Computed values

RPBE predicts that Ti₂AlN MAX phase has an E_f of -1.07 eV atom⁻¹.

B3LYP predicts that trithorium tetranitride (R-3m) has an E_f of -1.79 eV atom⁻¹. Experimentally, it has a formation enthalpy of -309 kcal/mol, or -1.914 eV/atom (298 K).

PBE gives Bi₁₂TiO₂₀ (I23) an E_f of -1.37 eV atom⁻¹.

r2SCAN+D3 predicts that Cs2HgCl4 (Pnma) has an E_f of -1.72 eV atom⁻¹.

vdW-DF2 gives HgF2 (Fm-3m) an E_f of -1.49 eV atom⁻¹. Experiment gives HgF2 (Fm-3m) a formation enthalpy of -422.58 kJ/mol (298 K).

HSEsol gives wurtzite-derived Zn₂PN₃ an E_f of -0.58 eV atom⁻¹.

MS2 gives Sc5Si3 (P63/mcm) an E_f of -0.76 eV atom⁻¹. As measured, it has a formation enthalpy of -719.1 kJ/mol (solute-solvent drop calorimetry at 1473 K).

PBE gives monoclinic zinc tungsten oxide an E_f of -1.92 eV atom⁻¹. When ZnWO4 (P2/c) is measured, the formation enthalpy is -1235 kJ/mol (298 K).